Simulation summary

Calculations on Ag2BiBr2F3 (space group P-1) with HSE06 yield an average volume per atom of 26.0 Å^3/atom. Calculations on calcite-type ScBO3 (space group R-3c) with r2SCAN yield an average volume per atom of 10.0 Å^3/atom. As measured, it has a volume of 9.93 Å³/atom (diffraction). With r2SCAN, we obtain for RhCsGeSe₂S₂ (space group R3, No. 146) an average volume per atom of 29.6 Å^3/atom. With r2SCANh, we obtain for Cs2Na2SnSi11As10P2 (space group Pm) an average volume per atom of 27.7 Å^3/atom. With r2SCAN, we obtain for CeSc2In9(BO3)12 (space group P3) an average volume per atom of 10.7 Å^3/atom. With r2SCAN+rVV10, we obtain for Zn₆BiIO₁₂ (space group Pa3̄, No. 205) an average volume per atom of 11.4 Å^3/atom. Calculations on In₃AgP₂Te₂ (space group P4̄m2, No. 115) with HSE06+D3 yield an average volume per atom of 28.3 Å^3/atom. Calculations on KZr4Ni2P3Te2 (space group R-3m) with r2SCAN yield an average volume per atom of 20.0 Å^3/atom. Calculations on Ca₂PdSnS₆O₂₄ (space group R3, No. 146) with HSEsol yield an average volume per atom of 13.9 Å^3/atom. Calculations on W5OsSi2 (space group P4mm) with LDA yield an average volume per atom of 14.4 Å^3/atom. With r2SCAN+U, we obtain for Zn3CoO4 (space group Pmn21) an average volume per atom of 11.9 Å^3/atom. With r2SCAN+D4, we obtain for Ga₉Sb₇Se₉ (space group R3, No. 146) an average volume per atom of 29.7 Å^3/atom. Calculations on Ta₁₅RuBa₈O₄₈ (space group P312, No. 149) with PBE0 yield an average volume per atom of 15.6 Å^3/atom. Calculations on TaNi₂Si (space group P6₃/mmc, No. 194) with PBEsol yield an average volume per atom of 12.6 Å^3/atom. With HSE06, we obtain for Ge2Si11 (space group Pnma) an average volume per atom of 20.7 Å^3/atom. Calculations on Ta₄SrC₄ (space group I4/m, No. 87) with PBEsol yield an average volume per atom of 13.8 Å^3/atom. Calculations on GaNi₁₆Si₃₁H (space group Cm, No. 8) (no spin) with r2SCAN yield an average volume per atom of 12.9 Å^3/atom. Calculations on PaLaC₂ (space group R3̄m, No. 166) with r2SCAN+rVV10 yield an average volume per atom of 18.1 Å^3/atom. Calculations on TlAsO₂ (space group Pbcm, No. 57) with r2SCAN+rVV10 yield an average volume per atom of 18.0 Å^3/atom. Calculations on Hf₆Rb₂N₉ (space group P3̄1m, No. 162) with r2SCAN yield an average volume per atom of 15.4 Å^3/atom. Calculations on Ga₇MnCuAg₇O₈S₈ (space group P1, No. 1) with r2SCAN yield an average volume per atom of 18.5 Å^3/atom. Calculations on Cs₁₆Li₁₆Co₇O₃₂C (space group P1, No. 1) with r2SCAN+U yield an average volume per atom of 16.3 Å^3/atom. With r2SCAN, we obtain for Pd₂₂Ni₉Tc₃₃ (space group P6̄m2, No. 187) an average volume per atom of 13.8 Å^3/atom. Calculations on Zn₁₂Sr₅TlO₁₈ (space group Pm, No. 6) with HSEsol yield an average volume per atom of 12.1 Å^3/atom.